Computed values

Experiment gives HgIn2Te4 (I-4) a volume of 33.81 Å³/atom (diffraction). According to PBE+D3, defect chalcopyrite HgIn2Te4 has a V/N of 34.6 A^3/atom.

At the vdW-DF3-opt2 level, Cu3Au-type PdAu3 shows a V/N of 16.8 A^3/atom.

When CdSiO3 (P21/c) is measured, the volume is 12.62 Å³/atom (293 K, diffraction). At the PET-OMat (a learned potential that was trained on PBE), at its own relaxed structure and not DFT's level, parawollastonite-type cadmium metasilicate shows a V/N of 13.3 A^3/atom.

According to revPBE+D3, γ-TiAl (P4/mmm) has a V/N of 15.2 A^3/atom.

Experiment gives Rh2 Sm1 (Fd-3m) a volume of 17.61 Å³/atom (diffraction). At the B3LYP level, Rh2 Sm1 (No. 227) shows a V/N of 18.6 A^3/atom.

According to RPBE, Eu1 P2 Zn2 (No. 164) has a V/N of 20.6 A^3/atom.

According to PBE0, Ca1 N2 Zn2 (No. 164) has a V/N of 12.3 A^3/atom.

In the lab, Li2S (Fm-3m) shows a volume of 15.62 Å³/atom (diffraction). According to vdW-DF3-opt2, cubic dilithium sulfide has a V/N of 15.1 A^3/atom.